Formula, Symmetry, System, Method, Remark, Result, experiment
TiNb3C4, No. 166, -, r2SCAN, -, formation energy per atom -0.74 eV/atom, -
Rb3BP2, No. 15, -, HSE06, -, calculated band-gap energy 2.43 eV, -
Ag16Ge7O21(CO3), No. 1, spin polarization neglected, HSE06, -, ρ_calc 6.25 g/cm^3, -
LuOI, No. 129, (100) surface, band alignment in G0W0 (on r²SCAN's bands), -, quasiparticle ionisation energy (IE) from G_0W_0 6.90 eV; depth of the G0W0 quasiparticle conduction band edge below the vacuum level 1.78 eV, -
ScZr2Sb, Cmcm, -, "derived from r²SCAN, and from the RPA on the lowest face (on RPBE's orbitals, with r²SCAN's relaxation)", -, shear modulus–atomic spacing product normalised to the RPA surface energy γ_RPA 11.7, -
Bi4Si5CO18, No. 6, -, HSE06, -, formation energy per atom -2.10 eV/atom, -
ZnCN2, No. 166, -, HSE06, -, calculated smallest valence-to-conduction band separation at the same k-point 4.76 eV, -
Mn4Fe3Al, No. 71, (010) surface, r2SCAN, -, work function 4.54 eV, -
Ga2SeS, R3m, -, r²SCAN+rVV10, -, volume per atom 23.0 Å³/atom, -
InSnO2, No. 166, (10-11) surface, r2SCAN, -, E_surf 0.66 J m⁻², -
Ti4MoGe3, P6322, -, r2SCAN, -, shear modulus G 74 GPa; modulus of elasticity in tension 191 GPa, -
ZrGaAl2, No. 139, -, r2SCAN, -, magnetization M 0.00 Bohr magnetons per atom, -
LiGdTe2, No. 156, (01-13) surface, r2SCAN, -, E_surf 0.35 J m⁻², -
Pd5Si, No. 12, (11-1) surface, r2SCAN, -, E_surf 1.52 J m⁻², -
KAsO3, No. 19, -, r2SCAN, -, calculated band-gap energy 4.10 eV, -
La3Ni2Ga2, Pbcm, -, r2SCAN, -, volume per atom 22.4 Å³/atom, -
Pd5PtSi, No. 123, -, r2SCAN, -, shear modulus G 60 GPa; modulus of elasticity in tension 164 GPa, -
1T-CoTe2, -, "(0001) surface, spin polarization neglected", r²SCAN+rVV10, -, work function 5.11 eV, -
MgHg2CdS4, No. 121, -, "HSE06 with spin-orbit coupling where it matters, at 300 K", -, HSE06 density-of-states hole mass m_dh 1.65 m_0, -
Nb2InC MAX phase, P63/mmc, (10-12) surface, r2SCAN, -, E_surf 2.06 J m⁻², -
RbAlTe2, I4/mcm, -, r²SCAN+rVV10, -, volume per atom 34.0 Å³/atom, -
ScNiAl, No. 189, (11-21) surface, r2SCAN, -, r²SCAN ΔE_ads(H) -0.87 eV; r²SCAN adsorption energy of CH3 -0.09 eV; ΔE(H*) − ΔE(CH3*) computed with r2SCAN -0.78 eV, -
AsO2, No. 62, -, r²SCAN+rVV10, without LO-TO splitting, top zone-centre optical mode 959 cm⁻¹, -
Ruddlesden-Popper SrHo2Al2O7, -, -, HSE06, 4f levels left out, calculated band-gap energy 5.60 eV, -
SrCa26O27, No. 225, -, r²SCAN0, -, formation energy per atom -3.20 eV/atom, -
CdInPS, R3m, -, HSE06, -, calculated smallest valence-to-conduction band separation at the same k-point 1.58 eV; calculated E_g (with SOC) 1.54 eV, -
Sc2CuGe, No. 11, -, r2SCAN, -, largest local moment 0.21 μB; volume magnetization μ_0M 0.13 T; absolute DOS spin polarization at E_F 40 %; energy advantage of parallel spin alignment over the best alternative arrangement 11 meV per magnetic atom, -
BaAlBO4, P21/c, -, r2SCAN, -, ρ_calc 3.87 g/cm^3; energy relative to competing phases 74 meV/atom; cohesive energy 6.35 eV/atom, -
Ca2SiS4, No. 62, -, "an estimate of Ce³⁺'s light (r²SCAN+U ΔSCF and a learned potential's force constants, scaled to measurement)", -, estimated Ce³⁺ 5d→4f emission energy 2.32 eV, -
RuIn3, No. 136, -, r2SCAN, -, ρ_calc 8.22 g/cm^3; energy relative to competing phases -241 meV/atom; cohesive energy 3.62 eV/atom, -
MgGe(BO3)2, No. 148, -, r²SCAN+U, -, magnetization M 0.00 Bohr magnetons per atom, -
PbO, P4/nmm, no spin, r2SCAN, -, formation energy per atom -1.25 eV/atom, "PbO (litharge, P4/nmm): formation enthalpy -219 kJ/mol (298 K)"